First-principles data

* HfTaAg [P4/nmm]: r2SCAN meta-GGA average volume per atom 18.8 Å3/atom
* Sr3CaS2O2 [Cmmm]: r2SCAN+D3(BJ)-ATM average volume per atom 21.9 Å3/atom
* KSbSe2 [R-3m]: PET-OMat-S+D3(BJ) (machine-learned potential) average volume per atom 28.6 Å3/atom [measured: KSbSe2 (P-1): volume 30.48 Å³/atom (diffraction)]
* GaPOTeSe2 [P1]: SevenNet-l3i5 (machine-learned potential) average volume per atom 27.5 Å3/atom
* InAlPAs [Pmm2], +1% biaxial strain in the (001) plane: DFT (PBEsol) average volume per atom 24.2 Å3/atom
* V3In [Cmmm]: r2SCAN meta-GGA average volume per atom 15.4 Å3/atom
* BaCrF6 [R-3m], under 4 GPa pressure: SOGGA11 average volume per atom 16.1 Å3/atom [measured: BaCrF6 (R-3m) at ambient pressure: volume 13.83 Å³/atom (diffraction)]
* AuCu5 [P-62m]: r2SCAN meta-GGA average volume per atom 12.6 Å3/atom
* Si2CGe [P-4m2], under 2.5 GPa pressure: DFT (PBEsol) average volume per atom 14.6 Å3/atom
* Ga5P4Sb [Imm2]: PET-OMAD-S (machine-learned potential) average volume per atom 21.5 Å3/atom
* Au2ZnSiTe4 [I-4]: r2SCAN meta-GGA average volume per atom 29.2 Å3/atom
* NbPd [P4/mmm]: PET-OMAD-S (machine-learned potential) average volume per atom 15.7 Å3/atom
* TaMnIrAl [F-43m]: DFT (PBEsol) average volume per atom 13.9 Å3/atom
* B1 ZnSe: TM average volume per atom 18.4 Å3/atom [measured: ZnSe (F-43m): volume 22.55 Å³/atom (diffraction)]
* Ag2CuSbTe4 [I-42m]: HSE06 hybrid DFT average volume per atom 31.6 Å3/atom
* SrS2 [Immm]: PBEsol+D3(BJ) average volume per atom 24.5 Å3/atom